Simulation summary

Crystal  Space group  Case  Theory  Remark  Result  observed
SrNiO3  I4/mcm  without spin polarization  DFT (r2SCAN)  -  cell volume per atom 10.9 A^3/atom  -
KHgBr3  P213  -  DFT (r2SCAN)  -  calculated density 3.85 g/cc; energy above the lowest-energy combination of other phases 69 meV/atom; cohesive energy 2.13 eV per atom  -
LuCoSi2  P63/mmc  -  DFT (r2SCAN)  -  calculated density 8.03 g/cc; cohesive energy 5.33 eV per atom; DOS at the Fermi level 0.135 per eV per atom  -
γ-TiAl  P4/mmm  -  DFT (r2SCAN)  the magnetic order is undecided  magnetization M 0.00 μB per atom  -
ordered VBr0.5Cl1.5  R-3m  -  hybrid DFT (HSE06)  -  calculated bandgap 4.13 eV  -
Sr2EuTaO6  R-3  -  DFT (r2SCAN)  -  calculated density 6.92 g/cc; energy above the lowest-energy combination of other phases 11 meV/atom; cohesive energy 6.33 eV per atom  -
CaCu3S4  P-3m1  -  DFT (r2SCAN)  -  formation energy from the elements -0.66 eV per atom  -
YbMgSi  P-62m  -  DFT (r2SCAN)  -  calculated bandgap 0.00 eV  -
Li4Ga3H12(BH4)  P2  -  DFT (r2SCAN)  -  formation energy from the elements -0.19 eV per atom  -
RaV2H6  Fd-3m  -  DFT (r2SCAN)  -  calculated density 5.49 g/cc; energy above the lowest-energy combination of other phases -6 meV/atom; cohesive energy 3.17 eV per atom  -
1T-HfSe2  P-3m1  -  r2SCAN+D4  -  formation energy from the elements -1.55 eV per atom  -
Zn2P2S6  P-1  -  r2SCAN+rVV10  -  calculated density 3.05 g/cc; energy above the lowest-energy combination of other phases 1 meV/atom; cohesive energy 3.42 eV per atom  Zn2P2S6 (monoclinic, C2/m): density = 3.24 g/cm³ (calculated from lattice parameters, X-ray)
BaTi2As2O  P4/mmm  -  DFT-PBE  -  formation energy from the elements -1.60 eV per atom  -
Cu2MnBr6  C2/m  -  r2SCAN+U+rVV10  -  calculated density 5.04 g/cc; energy above the lowest-energy combination of other phases 79 meV/atom; DOS at the Fermi level 0.10 per eV per atom  -
Ca2CrOsO6  R-3  -  r2SCAN+U  -  magnetization M 0.00 μB per atom  -
RbLiTe  P4/nmm  -  r2SCAN+rVV10  -  magnetization M 0.00 μB per atom  -
BaY2TiO6  P21  -  DFT (r2SCAN)  -  calculated bandgap 4.09 eV  -
UNI2  Immm  -  r2SCAN+rVV10  -  magnetization M 0.00 μB per atom  -
Eu3Lu4O9  C2/m  -  DFT (r2SCAN)  -  formation energy from the elements -3.50 eV per atom  -
YCo2Sn  Fm-3m  -  DFT (r2SCAN)  -  cell volume per atom 17.0 A^3/atom  -
Be2TiSe4  I-42m  -  HSE06+D3  -  formation energy from the elements -0.82 eV per atom  -
NaLaO2  Pmmn  -  DFT (r2SCAN)  -  calculated bandgap 4.21 eV  -
BaSrCrRuO6  F-43m  -  DFT-PBE  -  magnetization M 0.00 μB per atom  -
YAuSi  P63/mmc  -  DFT-PBE  -  cell volume per atom 20.9 A^3/atom  YAuSi (P63mc): volume = 20.03 Å³/atom (diffraction)
RbLuF4  R-3m  -  hybrid DFT (HSE06)  -  calculated minimum direct band gap 8.95 eV  -
AgLa4BiO4  Cmmm  -  DFT-PBE  -  magnetization M 0.00 μB per atom  -
LiHS  Cmc21  -  DFT (r2SCAN)  -  calculated density 1.45 g/cc; cohesive energy 3.09 eV per atom  LiHS (P42/mmc): density = 1.38 g/cm³
PbMg2F6  P4/mmm  -  hybrid DFT (HSE06)  -  calculated minimum direct band gap 6.73 eV; calculated density 4.88 g/cc  -
Nb7Sn  Im-3m  -  DFT-PBE  -  calculated bandgap 0.00 eV  -
NiSe  P4/nmm  double counting: fixed, kelvin: 600  PBEsol+DMFT at 600 K with a fixed double counting, paramagnetic  -  DMFT bandgap E_g in the PM phase 0.0 eV; mass enhancement m*/m from DFT+DMFT 1.4; γ_DMFT per f.u. 7.9 mJ/(mol K²); largest long-lived local moment of the paramagnet along a single axis from dynamical mean-field theory 0.2 Bohr magnetons; largest instantaneous local magnetic moment along one axis from DMFT 1.08 Bohr magnetons  -
AuTe2I  Pmma  -  r2SCAN+rVV10  -  magnetization M 0.00 μB per atom  -
MgInPTe  Pmn21  -  HSEsol  -  calculated bandgap 1.96 eV  -